DFT results

Calculations on Zn2SbI in I-42d, No. 122 with Boltzmann equation in r2SCAN yield a mean width of the phonons, as a share of their frequency, at 300 K by the Boltzmann equation in r2SCAN of 9.89 %.

Calculations on InZn2AgSe4 in I-42m, No. 121 with DFT (r2SCAN) yield a bulk modulus of 58 GPa.

Calculations on Sn2Tl2S3 in C2/c, No. 15 with hybrid DFT (HSE06) yield a volume of 29.2 Å³/atom.

Calculations on PdSeO4 in C2/c with r2SCAN+U yield a density of 4.49 g/cm³ and an energy above competing phases of 77 meV/atom.

With DFT (r2SCAN), we obtain for the (0001) surface of SnSb2Te4 in R-3m, No. 166 a surface energy of 0.04 J/m2.

With r2SCAN+rVV10, we obtain for the (111) surface of AgCs2SbCl6 double perovskite in Fm-3m, No. 225 (remark: may be polar) a surface energy of 0.44 J/m2.

With hybrid DFT (HSE06), we obtain for In2ZnCu2S5 in Cm, No. 8 a computed least direct gap of 1.16 eV.

With DFT (r2SCAN), we obtain for HfLiNaO3 in C2/c, No. 15 a bulk modulus of 110 GPa.

With DFT (r2SCAN), we obtain for GaFeMn in P4/mmm, No. 123 a bulk modulus of 109 GPa.

Calculations on MgAl2O4 in R3m (temperature: 300) with hybrid DFT (HSE06) yield a lattice thermal conductivity along c at 300 K by the Boltzmann equation in HSE06 of 25.88 W/(m K). Experimentally, MgAl2O4 (spinel, Fd-3m) has a thermal conductivity of 0.15 W/(cm K), or 15 W/(m K) (single crystal, 298 K).

Calculations on SnPt3K2Se6 in P-3m1, No. 164 with DFT (r2SCAN) yield a shear modulus of 15 GPa and a Young's modulus of 38 GPa.

Calculations on InCd2Pd5 in I4/mmm, No. 139 with DFT (PBEsol) yield a resistivity at 300 K of 6.5 μΩ cm.

With hybrid DFT (HSE06), we obtain for crednerite MnCuO2 a highest vibration at Γ, without the longitudinal shift, in HSE06 of 711 cm⁻¹, a scattering efficiency of the strongest Raman line above 50 cm⁻¹ in HSE06 of 899.0 10⁻⁹ per cm and steradian, a scattering efficiency of all the Raman lines above 50 cm⁻¹, longitudinal ones aside, in HSE06 of 1366.9 10⁻⁹ per cm and steradian, a share of the strongest Raman line in the spectrum's area, in HSE06 of 66 % and a frequency of the strongest Raman line in HSE06 of 711 cm⁻¹. In experiments on it, the highest zone-centre phonon is 679 cm⁻¹ (powder, Raman scattering at room temperature).

With DFT (r2SCAN), we obtain for Sc3Fe in Cmcm a shear modulus of 35 GPa and a Young's modulus of 89 GPa.

With r2SCAN+rVV10, we obtain for rock-salt CaO in Fm-3m a lattice thermal conductivity in its best direction at 300 K by the Boltzmann equation in r2SCAN of 31.82 W/(m K).

Calculations on Ni4Mn in I4/m, No. 87 with r2SCAN, quasi-harmonic to first order yield a mean linear thermal expansion at 300 K by r2SCAN of 11.55 10⁻⁶/K, a mean linear thermal expansion from 300 to 1000 K by r2SCAN of 12.3 10⁻⁶/K, a mean Grüneisen parameter at 300 K by r2SCAN of 1.81 and a thermal pressure coefficient at 300 K by r2SCAN of 6.35 MPa/K.